compound & space group & measured & functional & volume per atom [Å^3/atom] \\
\hline
CoCuAl$_{2}$ & Pmc2$_{1}$, #26 & - & PBE & 13 \\
Mg$_{3}$Cd$_{3}$S$_{3}$Te$_{2}$Se & P31m, #157 & - & SevenNet-l3i5 (machine-learned potential) & 29 \\
MgS & F-43m & MgS (Fm-3m): volume = 17.61 Å³/atom (diffraction) & MACE-MPA-0 (machine-learned potential) & 23 \\
ordered Sn$_{0.125}$Si$_{0.1875}$Ge$_{0.6875}$ & Pm, #6 & - & r2SCAN+rVV10 & 24 \\